Crystal & Space group & System & observed & Method & Remark & Result \\
\hline
rock-salt ClNa & - & (110) facet, 6.0 Å thick layer & bulk ClNa (Fm-3m): band gap 8.9 eV & HSE06@PBE & - & calculated E$_g$ (direct) 5.294 eV \\
CSi$_3$Sn$_2$ & Imm2 & (010) facet, 11.8 Å thick layer & - & PBEsol & doubtful & average DOS within approximately ±0.2 eV of the Fermi level 0.228 states/eV per atom \\
D019 Cd$_3$Mg & - & - & a = 6.23, c = 5.04 Å (Ni3Sn type) & PBEsol & - & a 6.163 Å; cell length c 5.004 Å \\
Pb2SeTe & C2/m & (100) surface, 21.7 Å film & - & PBEsol & - & mean nearest-neighbor separation 3.022 Å; z$_{max}$ − z$_{min}$ of the slab's atomic positions 20.70 Å; min. internuclear distance 2.856 Å \\
Sr2Bi & I4/mmm & (100) surface, 10.1 Å film & - & PBE & - & electron work function 2.44 eV \\
NiTi & P2$_1$/m & (010) facet, 6.0 Å thick layer & - & PBEsol & - & surface energy γ 2.44 J/m^2 \\
wurtzite CdTe & - & (11$\bar{2}$0) facet, 14.0 Å thick layer & - & RPBE+D3 & doubtful: it includes the strain energy of another functional's geometry & surface energy γ 0.25 J/m^2 \\
B$_2$Ga$_2$PSb$_3$ & Fmm2 & - & - & PBE & - & average DOS within approximately ±0.4 eV of the Fermi level 0.079 states/eV per atom; ΔE$_{mix}$ vs. P$\bar{4}$m2 GaBP$_2$ and P$\bar{4}$m2 GaBSb$_2$ 32.77 meV/atom \\
Al$_4$MgO$_8$Zn & F$\bar{4}$3m & - & - & PBE+D3 & - & electron band mass 0.35 mₑ \\
AsAuNa$_2$ & Cmcm & point defect V$_\text{Na}^{0}$, cell size N$_{atoms}$ = 32 & - & PBE & doubtful: the moment doesn't fit the electron count, so bands are partly filled on this k-mesh & net spin magnetisation per cell 0.806 μB; largest single-site spin moment (m$_{max}$) 0.049 μB \\
PtNiGeSi & Pmn21 & (100) surface, 3.5 Å film & - & PW91 & - & electron work function 4.85 eV \\
C$_2$GeSi$_2$Sn & Imm2 & (100) facet, 4.7 Å thick layer & - & PET-OMat-S (machine-learned potential) & - & surface energy γ 1.52 J/m^2 \\
anticotunnite Cs$_2$Se & - & (001) facet, 10.7 Å thick layer & - & PBEsol & - & ionization potential 2.82 eV \\
InPS$_4$ & I$\bar{4}$ & point defect S$_\text{i}^{0}$, cell size N$_{atoms}$ = 30 & undoped InPS4 (I-4): band gap 3.44 eV & HSE06@PBE & - & calculated largest E$_g$ near the Fermi energy 2.907 eV; calculated HOMO-LUMO gap 2.907 eV \\
FeCoB2 & Amm2 & (010) surface, 5.7 Å film & - & PBE & - & surface energy γ 3.16 J/m^2 \\
L21 AlRu$_2$Ti & - & point defect V$_\text{Ti}^{0}$, cell size N$_{atoms}$ = 32 & - & SCAN & doubtful & average DOS within approximately ±0.4 eV of the Fermi level 0.712 states/eV per atom \\